Computed values

MgS (space group P63mc) by MACE-MPA-0+D3(BJ) (machine-learned potential) (remark: without LO-TO splitting) -> highest Γ-point phonon frequency 413 cm-1 [measured: MgS (Fm-3m): highest zone-centre phonon 240 cm⁻¹ (infrared spectroscopy)]
Ge2Si (space group C2/m) by PET-OMAD-S (machine-learned potential) -> θD from the mean sound velocity 371.6 K
r-BN (space group R3m) by GW (G0W0 from PBE) -> calculated bandgap energy 5.71 eV [measured: optical gap 5.95 eV (3-layer polytype, 8 K, micro-photoluminescence)]
InGaPAs (space group Pmm2), under biaxial strain of +1.5% in the (001) plane by HSE06 -> calculated bandgap energy 0.82 eV
InC (space group Fm-3m) by MACE-MPA-0 (machine-learned potential) -> longitudinal wave velocity of the polycrystalline aggregate 4.528 km s⁻¹, transverse elastic wave velocity in the polycrystal 2.262 km s⁻¹, θD from the mean sound velocity 310.3 K
HfCr3N4 (space group Pm-3m) by r²SCAN (remark: not the ground state) -> DOS within ~0.2 eV of EF 0.202 states/eV per atom, spin polarisation near the Fermi level 17.92 %, VRH shear modulus G 185.3 GPa, isotropic Young's modulus in the Voigt–Reuss–Hill (VRH) scheme 448.8 GPa, C11 556.5 GPa, C12 109.7 GPa
InFeNP (space group Pmm2), under biaxial strain of +1.5% in the (001) plane by PET-OMAD-S (machine-learned potential) -> strain-induced change in total energy 4.412 meV/atom, mean in-plane normal stress in the tension-positive convention 3.075 GPa
tetragonal GeO2, (001) biaxial strain, ε∥ = +2.4%, ε⊥ = 0 by r²SCAN -> strain-induced change in total energy 15.38 meV/atom, mean in-plane normal stress in the tension-positive convention 10.16 GPa
Ag2I3 (space group R-3c) by PET-MAD-S 1.6 (machine-learned potential) (remark: without LO-TO splitting) -> highest Γ-point phonon frequency 121 cm-1
rock-salt ZnO by PBE+D3 (remark: doubtful: it includes the strain energy of another functional's geometry) -> energy per atom referenced to the P42/mnm structure 102.5 meV/atom
Mg2GeO4 (space group P-3m1), (0001) biaxial strain, ε∥ = +1%, ε⊥ = 0 by HSE06@PBE -> calculated bandgap energy 5.05 eV [measured: Mg2GeO4 (spinel, Fd-3m): optical gap 5.1 eV (film, spectroscopic ellipsometry)]
HfZrVN3 (space group P3m1), cell parameters taken from HfZrTiN3 by PBE+D3(BJ) -> calculated bandgap energy 0.00 eV
wurtzite BeO, +3% [0001] uniaxial strain, lateral dimensions fixed by PBE -> average electronic part of the relative permittivity 3.108 [measured: unstrained BeO (P63mc): electronic permittivity 2.95 (square of refractive index)]
simple cubic Ge by PBE -> crystal density 6.052 g/cm³, mean nearest-neighbour (NN) spacing 2.711 Å, unit cell dimension a 2.711 Å, average Ge-site bond length (3 nearest neighbors) 2.711 Å [measured: Ge (Fd-3m): density 5.36 g/cm³ (298 K)]
Fe2CoPt (space group P4mm) by MACE-MPA-0 (machine-learned potential) -> bulk modulus 197 GPa
FeCo2Ni (space group Cmmm), under biaxial strain of -1.5% in the (001) plane by r²SCAN -> total magnetic moment per atom 1.78 μB/atom